DFT results

[r2SCAN] Cu3Hg2Ga3Ge4Te16 [P-4]: lattice thermal conductivity in its best direction at 300 K by the Boltzmann equation in r2SCAN = 1.43 W/(m K)
[r2SCAN+rVV10] Ba3ZrS5 [P4/mmm]: net magnetic moment = 0.00 μB per atom
[r2SCAN+rVV10] KNaSi2O5 [P21/c]: volume = 13.2 Å³ per atom [observed: volume = 14.52 Å³/atom (diffraction)]
[r2SCAN+rVV10] Sr4Ca2Cd3Sb6 [Pm]: net magnetic moment = 0.00 μB per atom
[r2SCAN+U] BeWO4 (beryllium tungstate) [I41/a]: volume = 8.4 Å³ per atom
[r2SCAN] SnO2 (stannic oxide) [Pbcn]: bulk modulus = 196 GPa [observed: SnO2 (P42/mnm): bulk modulus = 205 GPa]
[HSE06] MgGa2As2 [R-3m]: calculated band gap = 0.00 eV
[r2SCAN+U] TaVO4 [P42]: bulk modulus = 224 GPa
[r2SCAN+U, with HSE06's ε∞] CaMn(CO3)2 [P-3]: static dielectric constant = 6.9
[r2SCAN] RbSn2P2 [R-3m]: formation energy = -0.30 eV per atom
[r2SCAN] BeP2 (beryllium diphosphide) [I41/amd]: formation energy = -0.34 eV per atom
[r2SCAN] Au5Sb7 [P-3m1]: calculated band gap = 0.00 eV
[r2SCAN+DMFT at 600 K with J = 0.3 eV] Ba4CrHfMo2O12 [R-3m], j: 0.3, double counting: following, bands: r2scan, kelvin: 600: resistivity's change with a tenth of the assumed scattering rate = 37 %, paramagnet's electronic thermal conductivity at 600 K by DMFT = 3.9 W/(m K)
[HSE06 with spin-orbit coupling where it matters, at 300 K] In4S3 [Pnnm], carriers: holes: density-of-states mass of the holes in HSE06 = 0.55 mₑ
[r2SCAN+rVV10] KPbAs [Pnma]: net magnetic moment = 0.00 μB per atom
[r2SCAN] GdAlNb2O6(001) surface [C2/m]: surface energy = 1.65 J/m²
[r2SCAN+rVV10] Rb3Li4Mg4H5F10 [Cmmm]: shear modulus = 46 GPa, Young's modulus = 109 GPa
[HSE06] CaPbSnSe3 [P3m1]: calculated least direct gap = 1.01 eV
[r2SCAN] GaGeSiP [R3m]: bulk modulus = 84 GPa
[Boltzmann equation in r2SCAN, with Si's mass set to 72.6] ZnSiN2 (zinc silicon nitride) [I-42d], temperature: 300, mass of: Si, mass: 72.6: share of the lattice thermal conductivity that is tunnelling between modes at 300 K by the Boltzmann equation in r2SCAN, with one element's mass changed = 0.36 %, share of the heat-carrying phonons' scattering that is by four-phonon collisions at 300 K by the Boltzmann equation in r2SCAN, with one element's mass changed = 3.1 %, free path beyond which half of the heat is carried at 300 K by the Boltzmann equation in r2SCAN, with one element's mass changed = 323.8 nm, lattice thermal conductivity along a at 300 K by the Boltzmann equation in r2SCAN, with one element's mass changed = 60.38 W/(m K), lattice thermal conductivity along b at 300 K by the Boltzmann equation in r2SCAN, with one element's mass changed = 60.38 W/(m K), lattice thermal conductivity along c at 300 K by the Boltzmann equation in r2SCAN, with one element's mass changed = 70.07 W/(m K)
[r2SCAN] Cu12MgAl3S15Cl [R3m]: contrast of the reflectance between polarisations at 555 nm = 9 points
[r2SCAN] Sc13Ni4Ga3 [P42/nmc]: density = 4.37 g/cm³, energy above competing phases = 69 meV/atom, cohesive energy = 4.37 eV/atom, states at Fermi level = 0.56 per eV per atom
[G0W0 from r2SCAN] η-Ta2N3: lifetime of electrons at 2 eV by G0W0 = 6.4 fs, inelastic mean free path of electrons at 2 eV by G0W0 = 2.1 nm, inelastic mean free path of electrons at 5 eV by G0W0 = 0.5 nm, lifetime of holes at 2 eV by G0W0 = 8.5 fs, inelastic mean free path of holes at 2 eV by G0W0 = 2.4 nm
[Boltzmann equation in r2SCAN+rVV10, with Li's mass set to 23] LiSi3As3 [Pbam], temperature: 300, mass of: Li, mass: 23.0: mean lattice thermal conductivity at 300 K by the Boltzmann equation in r2SCAN, with one element's mass changed = 3.87 W/(m K), lattice thermal conductivity in its best direction at 300 K by the Boltzmann equation in r2SCAN, with one element's mass changed = 8.47 W/(m K), lattice thermal conductivity in its worst direction at 300 K by the Boltzmann equation in r2SCAN, with one element's mass changed = 1.02 W/(m K), ratio of the best direction's lattice thermal conductivity to the worst's at 300 K by the Boltzmann equation in r2SCAN, with one element's mass changed = 8.34, mean lattice thermal conductivity with one isotope of each element at 300 K by the Boltzmann equation in r2SCAN, with one element's mass changed = 3.96 W/(m K), mean width of the phonons, as a share of their frequency, at 300 K by the Boltzmann equation in r2SCAN, with one element's mass changed = 2.00 %
[r2SCAN+U] layered LCO [R-3m]: volume = 8.0 Å³ per atom [observed: volume = 8.04 Å³/atom (298 K, diffraction)]
[HSE06+D3] ZnBr2 [Ibam]: formation energy = -0.96 eV per atom [observed: ZnBr2 (I41/acd): formation enthalpy = -78.6 kcal/mol (298 K)]
[PBEsol, with independent particles] Bi3Ti3O11 [Pn-3], gap: HSE06, wavelength: 248, period: 100, width: 30, height: 150: film's refractive index n at 248 nm = 2.66, film's extinction coefficient k at 248 nm = 1.55
[r2SCAN] Li4Cu3Ge2C6 [P321]: net magnetic moment = 0.00 μB per atom
[DFT (r2SCAN)] Ni5Pd3O12 [R3], start: r²SCAN: band gap of the r2SCAN run from which G0W0 starts = 0.88 eV
[r2SCAN] Nb6Si5(121) surface [Ibam]: work function = 4.01 eV
[Boltzmann equation in r2SCAN] magnesiochromite (magnesium chromite), temperature: 300: mean width of the phonons, as a share of their frequency, at 300 K by the Boltzmann equation in r2SCAN = 0.45 %, share of the lattice thermal conductivity that is tunnelling between modes at 300 K by the Boltzmann equation in r2SCAN = 1.40 %
[HSE06] spinel zinc indate [Fd-3m]: volume = 12.7 Å³ per atom